Crystal, Space group, System, Functional, Remark, Result, observed
CrVO3, R3c, -, r2SCAN+U, without scattering by spins, "lattice thermal conductivity along the a axis at room temperature from the Boltzmann transport equation with r2SCAN+U 28.04 W/mK; b-axis κL at room temperature from the phonon BTE with r2SCAN+U 28.04 W/mK; r²SCAN+U Boltzmann transport lattice thermal conductivity κ_lat along [001] at room temperature 30.83 W/mK; r2SCAN+U Boltzmann-transport lattice thermal conductivity κl along the highest-κ direction at room temperature 30.83 W/mK; average lattice thermal conductivity of the isotopically pure crystal at room temperature (BTE, r2SCAN+U) 29.10 W/mK", -
monoclinic LaTaO4 (10-2), -, -, DFT-r2SCAN, -, surface energy σ 1.01 J/m², -
In3SbTe3, I4132, -, DFT-HSE06, -, calculated band gap 0.00 eV, -
Sb2OS2, P-1, -, "r2SCAN with independent particles and HSE06's gap, where absorption reaches 1 per μm", -, threshold energy hν for an absorption coefficient of 1 per micron 1.81 eV, -
Hf3IrCu2, P-3m1, -, DFT-r2SCAN, -, mean atomic volume 16.9 A^3/atom, -
KMgP, P4/nmm, -, DFT-r2SCAN, -, formation energy -0.81 eV/atom, -
zircon-type ScAsO4, I41/amd, -, DFT-r2SCAN, -, "phonon thermal conductivity κph in the direction where it is highest, from the Boltzmann equation with r2SCAN at room temperature 11.77 W/mK", -
LuPtAl, P-62m, -, DFT-r2SCAN, -, formation energy -1.22 eV/atom, -
BaBPO5, P3221, -, DFT-r2SCAN, -, mean atomic volume 12.9 A^3/atom, volume 12.92 Å³/atom (diffraction)
inverse spinel Mg2SnO4, Imma, -, DFT-r2SCAN, -, formation energy -2.50 eV/atom, -
chalcopyrite CdSiAs2, I-42d, "temperature: 300, mass of: Si, mass: 112.4", "Boltzmann equation in r2SCAN+rVV10, with Si's mass set to 112.4", -, "Tr(κph)/3 at room temperature from the phonon Boltzmann equation at the r2SCAN level, with one atomic species assigned a different mass 8.07 W/mK; maximum directional κL at room temperature from the r2SCAN phonon Boltzmann transport equation with one element's mass modified 8.25 W/mK; lowest directional κL at room temperature (r2SCAN, phonon BTE, mass of one element altered) 7.71 W/mK; ratio of κph along the most conductive direction to that along the least conductive at room temperature with one element assigned a different mass (Boltzmann transport, r²SCAN meta-GGA) 1.07; isotopically pure average lattice thermal conductivity at room temperature (r2SCAN, BTE, one element's mass changed) 8.15 W/mK; mean fractional linewidth ⟨Γ/ω⟩ at room temperature from the phonon BTE (r2SCAN, one element assigned a different mass) 1.20 %", -
Ca2Cu2Sn3, Cmcm, -, DFT-r2SCAN, -, magnetic moment 0.00 μB/atom, -
ThScSn, P63/mmc, -, "Eliashberg theory (on r2SCAN's linear response, with PBEsol's spin-orbit correction)", -, "Sommerfeld coefficient γ (r2SCAN, SOC-corrected where applicable) 11.34 mJ/(mol K²); superconducting transition temperature from anisotropic Eliashberg theory in r2SCAN, including any correction for spin-orbit coupling 1.2 K; λep 0.52; superconducting critical temperature Tc (isotropic Migdal–Eliashberg, r2SCAN, with any spin–orbit coupling correction) 1.0 K; r2SCAN London penetration depth λL in the clean limit, including any SOC correction 68 nm; ξ_clean (r²SCAN, incl. spin-orbit coupling correction, if any) 315 nm", -
MoGeSi, P3212, -, DFT-r2SCAN, -, formation energy -0.21 eV/atom, -
tetragonal SrWO4, -, -, DFT-r2SCAN, -, calculated density 6.33 g/cm³; signed distance to the hull of all other phases (positive above) -122 meV atom⁻¹; energy of cohesion 6.41 eV/atom, density 6.354 g/cm³ (scheelite)
FeCuAl, P4/nmm, -, DFT-r2SCAN, -, mean atomic volume 12.3 A^3/atom, -
Dy4CoCu3, Pmm2, -, "Meep, on r2SCAN", -, ER of the wire-grid polarizer (WGP) at 248 nm 20.7 dB; transmission of the wire grid at 248 nm 44 %, -
rock-salt SrO, Fm-3m, -, DFT-r2SCAN, -, "phonon thermal conductivity κph in the direction where it is highest, from the Boltzmann equation with r2SCAN at room temperature 13.41 W/mK", -
LaAgO2 (01-12), R-3m, -, DFT-r2SCAN, -, surface energy σ 0.57 J/m², -
alpha-Gd2Mo3O12, -, -, Boltzmann equation in r2SCAN+U, -, mode-averaged phonon linewidth normalized by frequency at room temperature in r2SCAN with a Hubbard U correction 4.5 %, -
CuRuO4, Cmmm, -, vdW-DF-cx, -, mean atomic volume 10.1 A^3/atom, -
LaCu4Al, Cmmm, -, DFT-r2SCAN, -, calculated density 7.17 g/cm³; signed distance to the hull of all other phases (positive above) -4 meV atom⁻¹; energy of cohesion 4.13 eV/atom; DOS at the Fermi level 0.48 per eV per atom, -
Sc2ZrN3, C2/m, -, DFT-r2SCAN, -, minimum plasma frequency over polarization directions 5.58 eV; intermediate-to-maximum principal plasma frequency ratio 1; solar absorptivity of a planar surface 40 %; visible light transmission (VLT) at 10 nm film thickness 94 %; plasmonic figure of merit −ε′/ε″ at 633 nm 1.05; reflectivity R(λ = 633 nm) 46 %, -
CaZn10Al2, Fmmm, -, DFT-r2SCAN, -, calculated density 6.07 g/cm³; signed distance to the hull of all other phases (positive above) 50 meV atom⁻¹; energy of cohesion 1.98 eV/atom; DOS at the Fermi level 0.22 per eV per atom, -
InSCl, P21/c, -, "r2SCAN+rVV10, at 300 K with vibrations", -, V(300 K) from r2SCAN with phonon contributions 24.99 A^3/atom, -
TiSn2O6, P42/mnm, -, r2SCAN+U+rVV10, -, calculated density 6.13 g/cm³; signed distance to the hull of all other phases (positive above) 26 meV atom⁻¹, -
perovskite CaRhO3 (001), -, -, DFT-r2SCAN, -, surface energy σ 1.46 J/m², -
Ag2TeS3, Cc, -, DFT-r2SCAN, -, formation energy -0.09 eV/atom, -
TiCo4Ga3, I4/mmm, -, DFT-r2SCAN, -, bulk modulus B0 178 GPa, -
RuB2, Pnma, -, r2SCAN+rVV10, -, calculated density 7.80 g/cm³; signed distance to the hull of all other phases (positive above) 111 meV atom⁻¹; energy of cohesion 6.61 eV/atom, RuB2 (Pmmn): density 7.567 g/cm³ (X-ray)
MgCuAs, P4/nmm, -, DFT-r2SCAN, -, shear elastic modulus 39 GPa; Young's modulus (Y) 101 GPa, -
BeCdGe2P4, I-4, -, "derived from AMSET without the carriers' screening of phonons (r2SCAN's bands fitted to HSE06's, with spin-orbit coupling), and from the phonons' Boltzmann equation (r2SCAN)", -, peak p-type ZT at room temperature with the calculated lattice thermal conductivity 0.032, -